PET-OMAD-S (machine-learned potential) run on zinc blende Si0.5Ge0.5, under biaxial strain of -1.5% in the (001) plane (remark: without LO-TO splitting) finished: highest zone-center phonon = 414 cm-1 [observed: Si0.5Ge0.5 (diamond-type random alloy, Fd-3m): highest zone-centre phonon = 490 cm⁻¹ (film, 300 K, Raman scattering)]
LDA run on ordered Mg0.75Zn0.25S [P4/mmm, No. 123] (remark: without LO-TO splitting) finished: highest zone-center phonon = 330 cm-1